RhV [Cmmm]
functional: r2SCAN meta-GGA
average volume per atom: 13.5 Å^3/atom
measured: RhV (P4/mmm): volume 13.58 Å³/atom (diffraction)

AgPbS3Sb [P2_1/c]
functional: r²SCAN+rVV10
average volume per atom: 23.9 Å^3/atom
measured: volume 23.86 Å³/atom (diffraction)

S3SeZn4 [R3m]
functional: r²SCAN+rVV10
average volume per atom: 20.1 Å^3/atom

As2Si2Zr5 [Cmce]
functional: r2SCAN meta-GGA
average volume per atom: 19.1 Å^3/atom

Ag2GeHgSTe3 [Cm]
functional: HSE06 hybrid DFT
average volume per atom: 30.2 Å^3/atom

CuGaHg2S4 [Cm]
functional: HSE06 hybrid DFT
average volume per atom: 23.2 Å^3/atom

Re4As5S4 [F-43m]
functional: r2SCAN meta-GGA
average volume per atom: 18.9 Å^3/atom

SbTe [Fm-3m]
functional: r²SCAN+rVV10
average volume per atom: 30.8 Å^3/atom

Ga2Ta3 [P4/mbm]
functional: r2SCAN meta-GGA
average volume per atom: 16.4 Å^3/atom

Al4Co5Mn [P4/mmm]
functional: r2SCAN meta-GGA
average volume per atom: 11.4 Å^3/atom

Ag2CuCoO4 [P2/m]
functional: r²SCAN+U+rVV10
average volume per atom: 11.2 Å^3/atom

Y3Ti4O12 [Im-3m]
functional: r2SCAN meta-GGA
average volume per atom: 11.9 Å^3/atom

Co3GaGd3 [Cmcm]
functional: r2SCAN meta-GGA
average volume per atom: 19.7 Å^3/atom

Si2Ti2W [P4/mbm]
functional: r2SCAN meta-GGA
average volume per atom: 14.7 Å^3/atom

BiSbTe3 [R-3m]
functional: rev-vdW-DF2
average volume per atom: 33.8 Å^3/atom

Fe4Al3 [C2/m]
functional: r2SCAN meta-GGA
average volume per atom: 12.5 Å^3/atom

Cu2Fe5Li5O12 [C2]
functional: r²SCAN+U
average volume per atom: 9.2 Å^3/atom

CdMgO2 [Pna2_1]
functional: HSEsol
average volume per atom: 13.5 Å^3/atom

AgBO4Zn2 [I-42m]
functional: r2SCAN meta-GGA
average volume per atom: 10.4 Å^3/atom

In3Sc3Zr2 [Immm]
functional: r2SCAN meta-GGA
average volume per atom: 22.6 Å^3/atom

B2F4 [P21/c]
functional: rev-vdW-DF2
average volume per atom: 13.6 Å^3/atom
measured: volume 14.07 Å³/atom (diffraction)

AlCl4Se4 [Pca2_1]
functional: HSE06 hybrid DFT
average volume per atom: 32.5 Å^3/atom
measured: volume 29.23 Å³/atom (diffraction)

AgSbCl4 [P2/c]
functional: r²SCAN+rVV10
average volume per atom: 26.9 Å^3/atom

Ca5N6Si2 [C2/c]
functional: r2SCAN meta-GGA
average volume per atom: 14.2 Å^3/atom
measured: Ca5N6Si2 (C2/m): volume 14.34 Å³/atom (293 K, diffraction)